{"compound": "NbTi2AlB", "space_group": "P4/mmm", "method": "HSEsol", "atomic volume [A^3/atom]": 15}
{"compound": "Ni2SnIn", "space_group": "#123", "method": "HSE12s", "atomic volume [A^3/atom]": 15}
{"compound": "TaTiGe2Si2", "space_group": "C2/m", "method": "MACE-MPA-0 (machine-learned potential)", "atomic volume [A^3/atom]": 15}
{"compound": "ordered Ge0.5Si5.5C", "space_group": "#160", "system": "under uniaxial strain of -1.6% in the [0001] direction", "method": "DFT-r2SCAN", "atomic volume [A^3/atom]": 17}
{"compound": "K2PbI4", "space_group": "#12", "method": "DFT-PBEsol", "atomic volume [A^3/atom]": 42}
{"compound": "NaSrRhF6", "space_group": "#149", "method": "PET-MAD-S 1.6 (machine-learned potential)", "atomic volume [A^3/atom]": 15}
{"compound": "BaCaGa", "space_group": "#2", "method": "DFT-PBEsol", "atomic volume [A^3/atom]": 34}
{"compound": "zinc-blende SiGe", "space_group": "F-43m", "system": "+0.75% uniaxial strain along [110]", "method": "DFT-r2SCAN", "atomic volume [A^3/atom]": 21}
{"compound": "ordered ZrVSn0.75Ge0.25", "space_group": "#107", "method": "HSE12s", "atomic volume [A^3/atom]": 19}
{"compound": "Mg2Pd2Al", "space_group": "Immm", "method": "optB88-vdW", "atomic volume [A^3/atom]": 18}
{"compound": "Ta3W2Rh", "space_group": "#123", "method": "PET-MAD-S 1.6 (machine-learned potential)", "atomic volume [A^3/atom]": 16}
{"compound": "LiScSn2O6", "space_group": "#146", "system": "under uniaxial strain of +1.2% in the [0001] direction", "method": "DFT-PBEsol", "atomic volume [A^3/atom]": 12}
{"compound": "InGa6As5Sb2", "space_group": "#44", "system": "biaxially strained by +2% in the (001) plane", "method": "DFT-PBEsol", "atomic volume [A^3/atom]": 26}
{"compound": "Zr2PdN", "space_group": "R-3m", "method": "PET-OMat-S (machine-learned potential)", "atomic volume [A^3/atom]": 16}
{"compound": "MgSO4", "space_group": "F-43m", "method": "PET-OMAD-S (machine-learned potential)", "atomic volume [A^3/atom]": 20, "measured": "MgSO4 (Pnma): volume 11.35 Å³/atom (diffraction)"}
{"compound": "NiAl4", "space_group": "#166", "method": "EAM (force field)", "atomic volume [A^3/atom]": 16}